## cubic perovskite SrMoO3
DFT (LDA) results
density of states within about 0.2 eV of the Fermi level: 0.368 states/eV per atom

## GaBP2 [P-3m1]
optB88-vdW results
density of states within about 0.2 eV of the Fermi level: 0.308 states/eV per atom

## La-Zn-Tl compound LaZnTl [P63/mmc]
DFT-PBE results
density of states within about 0.2 eV of the Fermi level: 0.702 states/eV per atom

## tungsten zirconium ruthenium nitride (WZrRuN3) [P-6]
DFT-r2SCAN results
density of states within about 0.2 eV of the Fermi level: 0.693 states/eV per atom

## Ti2CSi [Pmmn]
DFT-r2SCAN results
density of states within about 0.2 eV of the Fermi level: 0.348 states/eV per atom

## tantalum sulfide (TaS2), 2D sheet, +4% biaxial strain in its plane
DFT-PBEsol results
density of states within about 0.2 eV of the Fermi level: 0.812 states/eV per atom
energy relative to the unstrained cell: 47.26 meV/atom
mean in-plane stress, positive in tension: 5.627 N/m

## molybdenum rhenium telluride (MoReTe4) [P-6m2]
PW91 results
density of states within about 0.2 eV of the Fermi level: 0.619 states/eV per atom
spin polarisation near the Fermi level: 13.88 %
largest spin moment on one atom: 0.282 μB

## Ag [Fm-3m], at 6 GPa
TPSS results
density of states within about 0.2 eV of the Fermi level: 0.257 states/eV per atom
mean Fermi velocity: 14.41 10⁵ m/s

## Ag2CuSn [P21/m], -1.5% biaxial strain in the (010) plane
DFT-PBEsol results
density of states within about 0.2 eV of the Fermi level: 0.248 states/eV per atom
energy relative to the unstrained cell: 3.509 meV/atom
mean in-plane stress, positive in tension: -2.106 GPa

## simple cubic As
DFT (LDA) results
density of states within about 0.2 eV of the Fermi level: 0.414 states/eV per atom
mean Fermi velocity: 16.06 10⁵ m/s
shear modulus (Hill average): 43.27 GPa
Young's modulus (Hill average): 112.7 GPa
energy relative to the Cmce structure: 19.46 meV/atom
Poisson's ratio (Hill average): 0.302
experiment: As (R-3m): Young's modulus 75.8 GPa

## cuprostibite (Cu2Sb)
WC results
density of states within about 0.2 eV of the Fermi level: 0.294 states/eV per atom

## nickel tantalum sulfide (NiTa2S4), 2D sheet
DFT-PBEsol results
density of states within about 0.2 eV of the Fermi level: 0.534 states/eV per atom

## CoNiSi4 [P4/mmm], -0.75% uniaxial strain along [001]
AM05 results
density of states within about 0.2 eV of the Fermi level: 0.177 states/eV per atom
energy relative to the unstrained cell: 0.399 meV/atom
uniaxial stress, positive in tension: -1.232 GPa

## La-Co compound La2Co3 [Cmce], +2.4% uniaxial strain along [001]
r²SCAN+rVV10 results
density of states within about 0.2 eV of the Fermi level: 0.877 states/eV per atom
spin polarisation near the Fermi level: -29.49 %
largest spin moment on one atom: 1.301 μB
experiment: unstrained La2Co3 (Cmce): ordered moment 0.35 μB (powder, for Co, neutron diffraction)

## tungsten phosphide (WP2) [C2/m], +0.5% biaxial strain in the (010) plane
DFT-PBEsol results
density of states within about 0.2 eV of the Fermi level: 0.274 states/eV per atom
energy relative to the unstrained cell: 1.137 meV/atom
mean in-plane stress, positive in tension: 2.519 GPa

## Ag3Cu3GaSb [R3m]
LAK results
density of states within about 0.2 eV of the Fermi level: 0.248 states/eV per atom

## Ni-Pd compound NiPd [R-3m]
DFT-PBE results
density of states within about 0.2 eV of the Fermi level: 1.526 states/eV per atom
mean Fermi velocity: 2.999 10⁵ m/s
spin polarisation near the Fermi level: -76.83 %
largest spin moment on one atom: 0.837 μB

## cesium silver bismuth chloride (Cs2AgBiCl6) [P4/mmm], at 6 GPa
DFT-r2SCAN results
density of states within about 0.2 eV of the Fermi level: 0.101 states/eV per atom

## InBNP [Cm]
DFT-PBEsol results
density of states within about 0.2 eV of the Fermi level: 0.176 states/eV per atom

## Mg2YCSb [P4/mmm]
DFT-PBEsol results
density of states within about 0.2 eV of the Fermi level: 0.120 states/eV per atom
shear modulus (Hill average): 65.02 GPa
Young's modulus (Hill average): 154.2 GPa
Poisson's ratio (Hill average): 0.186
longitudinal speed of sound in a polycrystal: 5.988 km/s
transverse speed of sound in a polycrystal: 3.720 km/s

## tungsten molybdenum chromium nitride (W2MoCrN4) [P3m1], +2% biaxial strain in the (10-10) plane
LDA (VWN) results
remark: doubtful
density of states within about 0.2 eV of the Fermi level: 0.502 states/eV per atom

## Ba-Zn-Sn compound BaZn2Sn2 [P4/nmm], -1% biaxial strain in the (001) plane
DFT-PBEsol results
remark: doubtful
density of states within about 0.2 eV of the Fermi level: 0.225 states/eV per atom

## CsCl-type NiBe
DFT (LDA) results
density of states within about 0.2 eV of the Fermi level: 0.452 states/eV per atom
mean Fermi velocity: 4.329 10⁵ m/s

## CdB4Ge [Pmmm], on the lattice of CdB4Si
DFT-r2SCAN results
density of states within about 0.2 eV of the Fermi level: 0.186 states/eV per atom

## strontium rhodium oxide (Sr2RhO4) [I4/mmm]
DFT-r2SCAN results
density of states within about 0.2 eV of the Fermi level: 0.301 states/eV per atom
spin polarisation near the Fermi level: -85.76 %
largest spin moment on one atom: 0.574 μB

## Ta-W compound TaW [Cmmm], +3% uniaxial strain along [010]
DFT-PBEsol results
density of states within about 0.2 eV of the Fermi level: 0.723 states/eV per atom
mean Fermi velocity: 6.609 10⁵ m/s

## Ni-Au-Sn compound NiAuSn8 [C222], +4.5% uniaxial strain along [001]
DFT-PBE results
density of states within about 0.2 eV of the Fermi level: 0.431 states/eV per atom
uniaxial stress, positive in tension: 3.345 GPa

## CaAuBi [F-43m]
DFT-PBEsol results
density of states within about 0.2 eV of the Fermi level: 0.117 states/eV per atom

## Ge2PbC3 [P3m1]
DFT (LDA) results
density of states within about 0.2 eV of the Fermi level: 0.157 states/eV per atom

## Y2AgGa [P4/mmm], at 1.5 GPa
LAK results
density of states within about 0.2 eV of the Fermi level: 0.580 states/eV per atom
mean Fermi velocity: 4.110 10⁵ m/s

## rock-salt TiN [Fm-3m], -1% biaxial strain in the (001) plane
DFT (LDA) results
density of states within about 0.2 eV of the Fermi level: 0.387 states/eV per atom
mean Fermi velocity: 7.500 10⁵ m/s
energy relative to the unstrained cell: 5.037 meV/atom
mean in-plane stress, positive in tension: -8.521 GPa

## gallium vanadium germanide (GaVGe2) [R3m]
DFT (LDA) results
density of states within about 0.2 eV of the Fermi level: 0.692 states/eV per atom
mean Fermi velocity: 4.377 10⁵ m/s